DFT results

[r²SCAN] B2 YIr in Pm-3m: atomic volume = 20.0 Å³ per atom; vs experiment: volume 19.65 Å³/atom (diffraction)
[GGA-PBEsol] L10 NiCu, -2.4% isotropic strain within the (001) plane: relative change in the (001) interplanar spacing = 3.107 %
[GGA-PBEsol] monoclinic MgH2TeO5 in C2/c: formation enthalpy = -1.38 eV/atom
[GGA-PBE] trigonal W3SnSSe7 in P3m1: density of electronic states g(E) within roughly 0.4 eV on either side of the Fermi level = 0.172 states/eV per atom
[r²SCAN+rVV10] ZnCd3O4 in P-43m, -0.5% biaxial strain in the (001) plane: E(ε) − E(0) = 0.116 meV per atom, half-trace of the in-plane stress tensor (compression negative) = -0.238 GPa
[GGA-PBE] Hf2SnSiO8 in Cmm2: K0 = 211 GPa
[PW91] trigonal PdAu3Sn in P3m1, -0.75% isotropic strain within the (0001) plane: theoretical band gap Eg = 0.00 eV
[GGA-PBEsol] monoclinic SnGeSi in C2/m, +0.5% isotropic strain within the (001) plane: maximum distance from Si to its first-shell neighbors = 2.591 Å, relative change in the (001) interplanar spacing = -0.359 %
[HSE] Pb2ScNbO6 in P4/mmm: theoretical smallest valence-to-conduction band gap at the same k-point = 2.427 eV; vs experiment: Pb2ScNbO6 (alloy, Pm-3m): band gap 3.2 eV (optical absorption edge)
[r²SCAN] monoclinic TiSiN2O in Cc: atomic volume = 14.1 Å³ per atom
[GGA-PBEsol] PbCdF4 in P4/mmm, +3% uniaxial strain along [110], other dimensions held: theoretical smallest valence-to-conduction band gap at the same k-point = 3.314 eV
[EAM (force field)] PtAl in Pm-3m, on the lattice of CoAl (remark: without LO-TO splitting): highest Γ-point phonon frequency = 277 cm-1
[PET-OMat-S (machine-learned potential)] CdMgW2O8 in P2: lowest optical phonon frequency at Γ (imaginary shown as negative) = 92.99 cm-1
[GGA-PBEsol] ScInN2 in P-6m2, +1.2% uniaxial strain along [0001]: atomic volume = 14.0 Å³ per atom
[GGA-PBE] GaS, 2D sheet: CBM depth below vacuum = 3.82 eV
[GGA-PBE] tetragonal CdZnO2 in P4/mmm: atomic volume = 12.1 Å³ per atom